Simulation summary

formula & symmetry & system & method & remark & result & expt. \\
\hline
trigonal titanium molybdenum aluminum carbide Ti$_{3}$Mo$_{3}$Al$_{2}$C$_{4}$ & No. 164 & - & DFT (PBEsol) & - & volume 12.1 Å³ per atom & - \\
trigonal GeSiCSn & No. 156 & - & DFT (PBEsol) & - & density of states within about 0.4 eV of the Fermi level 0.192 states/eV per atom & - \\
monoclinic platinum nickel germanide PtNiGe$_{2}$ & No. 11 & -0.5% equibiaxial strain in (001) & DFT (PBE) & - & lattice constant a 5.492 Å; lattice constant b 3.624 Å; lattice constant c 6.143 Å; density 10.84 g/cm³; mean distance to the nearest neighbour 2.419 Å; shortest distance from Ge to its first shell of neighbours 2.355 Å & - \\
ScLaBiFeO6 & R3 & +2.4% biaxial strain in the (0001) plane & DFT (PBEsol) & - & largest spin moment on one atom 3.929 μB; energy relative to the unstrained cell 13.01 meV/atom; mean in-plane stress, positive in tension 6.917 GPa & - \\
double perovskite strontium magnesium tungstate & No. 87 & - & DFT (PBE) & - & energy of formation -2.79 eV per atom & - \\
orthorhombic strontium indium chromium oxide SrInCrO$_{4}$ & No. 62 & - & PBE+U & - & energy of formation -2.14 eV per atom & - \\
low cristobalite (silicon(IV) oxide) & - & at a pressure of 2.5 GPa & DFT (PBEsol) & doubtful & change in volume -12.72 % & - \\
Ga4TeSe2S & - & sheet & PBE+D4 & - & mean electron mass 0.20 electron masses & - \\
monoclinic In$_{5}$P$_{2}$AsBi$_{2}$ & No. 8 & - & PET-OMAD-S (machine-learned potential) & - & energy of formation -0.06 eV per atom & - \\
cubic AgCu$_{2}$Sn intermetallic & No. 216 & - & DFT (PBE) & - & volume 16.5 Å³ per atom & - \\
tetragonal calcium lead hafnium oxide CaPbHf$_{2}$O$_{6}$ & No. 123 & - & DFT-LDA & doubtful: it includes the strain energy of another functional's geometry & energy of formation -3.22 eV per atom & - \\
monoclinic titanium tantalum silicide TiTaSi$_{4}$ & No. 11 & +1% biaxial strain parallel to (001), zero out-of-plane strain & DFT-LDA & - & mean distance to the nearest neighbour 2.500 Å; shortest distance from Ta to its first shell of neighbours 2.615 Å; longest distance from Ta to its first shell of neighbours 2.833 Å & - \\
rhombohedral Na$_{2}$SbNbO$_{6}$ & No. 148 & - & DFT (PBEsol) & - & shear modulus (Hill average) 69.38 GPa; Young's modulus (Hill average) 179.8 GPa; Poisson's ratio (Hill average) 0.296; longitudinal speed of sound in a polycrystal 6.885 km/s; transverse speed of sound in a polycrystal 3.706 km/s; elastic Debye temperature 542.2 K & - \\
tetragonal ordered Cd$_{0.5}$Hg$_{0.5}$Se & No. 115 & at a pressure of 2 GPa & DFT (PBEsol) & - & volume 28.1 Å³ per atom & - \\
zinc blende scandium(III) nitride & - & - & DFT (PBE) & without LO-TO splitting & top optical phonon 483 cm⁻¹ & ScN (Fm-3m): highest zone-centre phonon 340.7 cm⁻¹ (film, spectroscopic ellipsometry) \\
CuGeO2 & P4/nmm & - & DFT-LDA & - & density of states within about 0.2 eV of the Fermi level 0.279 states/eV per atom & - \\